First-principles data

DFT-HSE06 gives monoclinic Hf0.5Zr0.5O2, space group P21/c, doped with holmium (12.5% of cation sites) and containing 3.12% compensating oxygen vacancies (zero external stress, random alloy modelled by one Hf14Zr14Ho4O62 SQS) (remark: not checked against measurements) a ⟨ε∞⟩ of 4.27. DFT-r2SCAN predicts that a (110) slab of cadmium(II) sulfide (CdS) (F-43m, cubic) (Cd site 0.60 Å under the highest surface atom, optimized 1×1 slab, 18.7 Å thick, cut between layers with spacing d = 2.08 Å, Cd + S termination at both top and bottom) has an outward displacement from the ideal bulk position of -0.46 angstrom, a displacement parallel to the surface from the ideal bulk site of 0.41 angstrom, a QTAIM atomic charge of 0.87 e and a shortest Cd-S interatomic distance of 2.461 angstrom. DFT-r2SCAN predicts that an O atom (neighbours Ga at 1.87 Å (which has 3 O), Ga at 1.88 Å (4 O), In at 2.08 Å (4 O); 3.0 Å from the defect) at an O vacancy holding one H (charge 0; as H on metal; the missing O was bonded to 2 Ga and 1 Zn; nearest metals Ga at 1.5 Å, Zn at 2.0 Å, In at 3.0 Å, Zn at 3.2 Å and Zn at 3.3 Å) in amorphous mixed oxide of indium, gallium and zinc in the atomic proportions 1:1:2 (remark: a learned potential made the glass; this form is never the stable one in HSE06) has a s-projected atomic spin population (PAW sphere) of 0.009 electrons and a p spin population ρp inside the atom's PAW sphere of 0.044 electrons. DFT-r2SCAN gives Y diffusion in bulk hcp Ru (remark: this method missed its lab check) an Arrhenius activation energy for diffusion, including any point-defect formation term of 4.32 eV. DFT-HSE06 predicts that the C_As–Vac_As center in zincblende gallium(III) arsenide (F-43m, cubic) (charge +1, spin 1/2, about Cs symmetry, nucleus: Ga with 1 C at 1.98 Å and 2 As at 2.46 Å, 4.74 Å from the atom with the most spin) (remark: this charge is never the stable one; the isotropic part lacks core polarization) has a ⁶⁹Ga isotropic hyperfine coupling of 26.6 MHz and an axial hyperfine coupling constant b of ⁶⁹Ga (with A∥ = a + 2b) of 3.47 MHz. PBEsol on HSE06 geometries predicts that the N_O–Ta_Hf center in ordered Hf0.5Zr0.5O2 (Pc, monoclinic) (polar orthorhombic phase, Hf and Zr in alternate (001) planes, charge +1, spin 1/2, on the O site with 2 Hf and 1 Zr at a mean 2.11 Å, about C1 symmetry, nucleus: O with 2 Hf at 2.03 to 2.16 Å and 1 Zr at 2.15 Å, 2.68 Å from the atom with the most spin) (remark: this charge is never the stable one) has a ¹⁷O Fermi contact term of -9.73 MHz, an anisotropic ¹⁷O hyperfine coupling constant b (A∥ = a + 2b) of -8.46 MHz, a CQ(¹⁷O) of 1.54 MHz and a Voronoi spin population of the atom of 0.053 electrons. r2SCAN-D4//ωB97X-D3(BJ) gives the gas-phase dissociative ionization e⁻ + Mg(SiMe3)Cl → MgCl⁺ + SiMe3 + 2 e⁻ (remark: not checked against measurements) a 0 K thermochemical limit for the reaction of 9.97 eV. r2SCAN with a full core hole gives an O atom (neighbours In at 2.00 Å (which has 4 O), In at 2.13 Å (6 O), In at 2.14 Å (6 O); 2.74 Å from the defect) at an O vacancy (charge +2; the missing O was bonded to 4 In; nearest metals In at 2.3 Å, In at 2.5 Å, In at 2.5 Å, In at 2.7 Å and In at 3.7 Å) in amorphous In2O3 (remark: such values missed their lab check; a learned potential made the glass) an E_onset(with defect) − E_onset(without defect) for the same atom's O K-edge absorption of -0.40 eV and an O K-edge XANES centroid shift (same atom, with defect minus without) of 0.18 eV. HSE06 ΔSCF on r2SCAN+rVV10 geometries predicts that an F atom (in C4F5; bonded to C; F-C 1.36 Å) of reacted hexafluorobutadiene (split into C4F5 (on Si) and F (on Si)) on Si(100)-(2×1) with one OH and one H coadsorbed on each dimer in a non-alternating arrangement along the row (areal coverage of 0.85 per square nanometer) (remark: not checked against measurements; the surface is metastable, as it has a lower form; other products may be lower) has a F 1s core-electron binding-energy shift relative to molecular C4F6 in the gas phase, F bound to C at 1.35 Å of -2.00 eV. HISS predicts that an Ag_Al center in sapphire (aluminium oxide) (μ_tot(q = +1) = 1 μB, μ_tot(q = 0) = 2 μB) has a configuration coordinate displacement ΔQ for the +1/0 transition of 1.37 amu^½ Å and a largest single-atom relaxation between charge states +1 and 0 of 0.11 angstrom. HISS gives a Si dangling bond (backed by two C and one O) with added H near the interface of SiO2 on 3C-SiC(001) (0.8 Å into the 3C-SiC from interface 1) (remark: one site in one model; a lower structure may be missing; the same calculation in HSE06 missed its lab check) a passivation reaction energy (negative if exothermic) exchanging atoms with H2 molecules (Fermi level at mid-gap of 3C-SiC) of -0.66 eV. DFT-PBEsol gives the band of the bend of OH bonded to Si (mixed with the Si-O stretch of OH bonded to Si; motion of the slab's own bonds; one mode per cell) at the reacting site before the step O-MoCl4* + H2S → O-MoCl3(SH)* + HCl (earlier: MoCl5 binds at O-H and loses Cl as HCl) on Q³ α-cristobalite SiO2(101) surface (4.9 SiOH nm⁻²) (computational cell 1.6 nm² in area) (remark: not checked against measurements) an infrared intensity per cell for polarization perpendicular to the surface of 14 km/mol. r2SCAN-D4//ωB97X-D3(BJ) gives the gas-phase dissociative ionization e⁻ + PtHMe(cod) → PtH(cod)⁺ + CH3 + 2 e⁻ (cod: 1,5-cyclooctadiene) (remark: not checked against measurements) a 0 K thermochemical limit for the reaction of 9.06 eV. DFT-PBEsol predicts that the band of the wag of H bonded to two B (mixed with the twist of BH2 bonded to B and N; wag of BH2 bonded to B and N; one mode per cell) at the reacting site after the step N-H* + B2H6 → N-B2H5* + H2 on β-Si3N4(0001) with 6.0 NH2/nm² and 6.0 NH/nm² (computational cell 1.5 nm² in area) (remark: not checked against measurements; the product may have lower forms) has an infrared intensity per cell for polarization perpendicular to the surface of 0.2 km/mol. r2SCAN+rVV10 on rescaled rev-vdW-DF2 geometries gives the Mo/Si-terminated tetragonal MoSi2(110) surface with one top-plane Si atom replaced by H (H at the side of the vacancy, vacancy formation included) (remark: the same calculation in rev-vdW-DF2 missed its lab check on pure metals) an E_subst(H_Si) relative to ½ H2(g) and Si(s) of 0.91 eV and a segregation energy relative to the equivalent site 4.5 Å below the surface (negative if this site is favored) of -1.46 eV. r2SCAN on HSE06 geometries gives a Ni_Ti center in tetragonal strontium titanium oxide (charge -1, spin 1/2, about C1 symmetry, nucleus: Ni with 6 O at 1.90 to 2.06 Å, part of the defect and with the most spin) (remark: not checked against measurements; some of the distortion may be the host's own) a ⁶¹Ni quadrupole coupling constant of -36.5 MHz. DD-r2SCAN predicts that the Ge_Zr–N_O center in monoclinic zirconium oxide (most favourable atomic arrangement for each defect charge) (remark: not checked against measurements) has a ΔV_rel (q = +3, EF = EV) of -0.2 Å3, a relaxation volume ΔV_rel of the +3 charge state, Fermi energy at the conduction band edge of 0.7 Å3, a strain derivative of the defect formation energy, dE_f/dε, for biaxial tension in the (001) plane, q = +3, EF at the VBM of -55 meV/% and a dE_f/dε (uniaxial stress ∥ [100], tensile ε > 0, q = +3, EF = E_VBM) of 7 meV/%. HSE06 on r2SCAN geometries predicts that a Ga atom (bonded to 5 O; to 6 O without the defect; 3.88 Å from the defect) at an O vacancy (charge +2; the missing O was bonded to 2 In and 1 Ga; nearest metals In at 1.6 Å, Ga at 2.6 Å, In at 2.6 Å, Ga at 3.1 Å and Ga at 3.6 Å) in amorphous In-Ga oxide (In:Ga = 1:2) (remark: such values missed their lab check; a learned potential made the glass; includes a lasting rearrangement of the glass) has a quadrupole interaction constant C_Q of the ⁷¹Ga nucleus of 10.2 MHz. LAK on r2SCAN geometries gives an In atom (bonded to 6 O; 3.40 Å from the defect) at interstitial H (charge -1; as H on metal; nearest metals In at 1.9 Å, In at 2.0 Å, In at 2.8 Å, Zn at 3.0 Å and In at 3.2 Å) in amorphous indium zinc oxide with an atomic In:Zn ratio of 5:1 (remark: such values missed their lab check, which had only other elements; a learned potential made the glass; usually not the lowest form at this charge; includes a lasting rearrangement of the glass; the sign means little, as η is near 1) a C_Q (e²qQ/h) of ¹¹⁵In of 197 MHz. PBEsol on rescaled r2SCAN geometries gives a free-standing 1.17 nm thick (010) film of NiSi (Pnma) (7 atomic layers, with 3.5 Cl atoms/nm² adsorbed in an ordered layer on the top face, 300 K, current along [001]) (remark: not checked against measurements) a ballistic-limit G/W (chemical potential shift Δμ = -0.2 eV) of 5.77 G₀/nm, a ballistic-limit G/W (chemical potential shift Δμ = -0.1 eV) of 5.95 G₀/nm, a ballistic-limit G/W (chemical potential shift Δμ = +0.1 eV) of 6.34 G₀/nm and a ballistic-limit G/W (chemical potential shift Δμ = +0.2 eV) of 5.50 G₀/nm. DFT-r2SCAN gives the Ta_Cu–P_Cu defect pair in copper (Cu) (Fm-3m, cubic) (108-site supercell, pair separation 4.46 Å, lattice-site separation 4.37 Å, 2 common host neighbors) an excess relaxation volume of the pair over the two separated defects combined of 0.1 Å3, a largest shift in position of any host atom of 0.07 angstrom, a Bader charge on Ta of 1.16 e, a shortest Ta-Cu interatomic distance of 2.58 angstrom, an off-center displacement of Ta of 0.02 angstrom and a Bader charge on P of -0.56 e. DFT-HSE06 gives the C_Si–Mg_Si center in 4H-carborundum (P6_3mc, hexagonal) (4H polytype, charge +1, spin 3/2, on the hexagonal site of Si and the quasi-cubic site of Si, about Cs symmetry, nucleus: Si with 4 C at 1.85 to 1.88 Å, 1.85 Å from the atom with the most spin, mean of 2 alike) (remark: the isotropic part lacks core polarization) a ²⁹Si a_iso of 17.3 MHz and an anisotropic HF interaction constant b for ²⁹Si (defined by A∥ = a + 2b) of -0.70 MHz. DD-RSH-CAM + a hydrogenic model with r2SCAN's band mass predicts that a C_P center in ordered Ga0.75Al0.25P (P-43m, cubic) (ordered alloy) (remark: this method missed its lab check) has a (1-/0) CTL above the VBM of 0.08 eV and a (1-/0) CTL below the CBM of 2.30 eV. RPBE//r2SCAN+rVV10 predicts that the reaction Mg* + F* + Zn(C2H5)2(g) → Mg(C2H5)* + ZnF(C2H5)(g) at a top Mg atom (originally bonded to 5 F) on MgF2 (110) surface (periodic surface cell, 1.58 nm² in area) (remark: not checked against measurements) has a reaction energy for uptake of the ligand of 2.60 eV. DFT-r2SCAN predicts that titanium diboride (TiB2) (P6/mmm, hexagonal) (AlB2-type) has a unit cell dimension a of 3.025 angstrom and a lattice parameter c of 3.223 angstrom. Experimentally, it has a = 3.025, c = 3.226 Å (X-ray powder diffraction). HSE06 ΔSCF on r2SCAN+rVV10 geometries gives an I atom (bonded to Ti; accepting 2 H bonds from O; one of 3 alike) of intact adsorbed TiI4 on am-HfO2 with a surface OH concentration of 6.7 per nm² (areal coverage of 0.84 per square nanometer) (remark: not checked against measurements; one small patch, and a learned potential made the glass) a core-level I 3d5/2 binding-energy shift (relative to I bonded to Ti in gaseous titanium tetraiodide) of -2.57 eV. optB88-vdW//rev-vdW-DF2 gives N(CH3)2 adsorbed on the P-precovered (5.9 nm⁻²), Al/Rh-terminated RhAl(110) surface (slab area 1.01 × 10⁻¹⁴ cm² per cell) (remark: the same calculation in rev-vdW-DF2 missed its lab check on clean surfaces; the surface itself rearranges) an E_form (ref. CH4(g), NH3(g), H2(g)) of 1.13 eV and a change in adsorption energy relative to the clean surface (positive = weaker binding) of -0.15 eV. r2SCAN+rVV10 predicts that stannous oxide (SnO) (P4/nmm, tetragonal) (litharge structure, in tension along [001], other stresses relaxed) has a lateral strain in the [100] direction at 13.8% elongation of -0.7 %, a lateral strain in the [100] direction at 15% elongation of -0.7 %, a lateral strain in the [100] direction at 17.5% elongation of -0.8 % and a lateral strain in the [100] direction at 20% elongation of -0.9 %. HSE06 on r2SCAN geometries gives the nearest metal to an H on metal at interstitial H (charge -1) in amorphous mixed oxide of indium, gallium and zinc in the atomic proportions 1:1:4 (remark: such values missed their lab check; a learned potential made the glass; some sites include a lasting rearrangement of the glass; most sites probably have a lower form) a magnitude of the ⁶⁷Zn quadrupole coupling constant C_Q, averaged over 17 sites where the metal is Zn of 20.3 MHz, a 17-site minimum of the magnitude of C_Q = eQV_zz/h for Zn-67 where the atom in question is Zn of 6.1 MHz, a max abs(C_Q) of ⁶⁷Zn over 17 sites where the atom is Zn of 36.7 MHz, a standard deviation (1σ) of the magnitude of the ⁶⁷Zn quadrupolar coupling constant C_Q over 17 Zn sites of 8.2 MHz, a ⁶⁷Zn NQCC magnitude abs(C_Q), averaged over the 14 sites where it is bonded to 3 O and 1 H of 20.5 MHz and a ⁶⁷Zn NQCC magnitude abs(C_Q), averaged over the 3 sites where it is bonded to 4 O and 1 H of 19.1 MHz. DFT-r2SCAN gives a Ga atom (bonded to 4 O; to 5 O without the defect; 2.27 Å from the defect) at an O vacancy holding one H (charge -1; as H on metal; the missing O was bonded to 2 In and 2 Ga; nearest metals Ga at 1.9 Å, In at 2.1 Å, In at 2.2 Å, Ga at 2.3 Å and Ga at 3.6 Å) in amorphous indium gallium oxide with an atomic In:Ga ratio of 1:1 (remark: not checked against measurements; a learned potential made the glass; metals trap two of the electrons, and in HSE06 such forms are almost never as stable as charge +1; without the cell's charged background, about 0.2 eV higher per unit of positive charge; with the core hole its sign may differ) an initial-state gallium 1s core-electron binding energy minus its mean value in the film without defects of 0.31 eV and an initial-state Ga 1s core-level binding energy shift relative to the same atom in the defect-free structure of 0.16 eV. rev-vdW-DF2 gives an ordered monolayer of the carboxylic acid C7HF5O2 (R-COOH → RCOO* + ½ H2, R = pentafluorophenyl) on adsorbate-free Ni(111) surface (surface density 3.85 molecules per nm², 2 in each cell) (remark: not checked against measurements) a monolayer formation energy per molecule from the uncoated substrate and the vapor (negative values favorable) of -1.35 eV, an area-normalised energy of reaction between the uncoated substrate and the vapour (negative when exothermic) of -5.2 eV/nm² and a work function of the unfunctionalized surface of 5.37 eV. DFT-r2SCAN gives the bcc W Σ9 (114)[1-10] symmetrical tilt grain boundary containing Si (taking the place of tungsten atoms, 4.69 solute atoms per square nanometre) a nearest-neighbor Si-W distance (shortest) of 2.53 angstrom, a Bader-analysis charge state of the silicon solute (negative = electrons gained) of -0.55 e and a solute-induced expansion normal to the boundary (relative to the clean boundary) of -0.33 angstrom.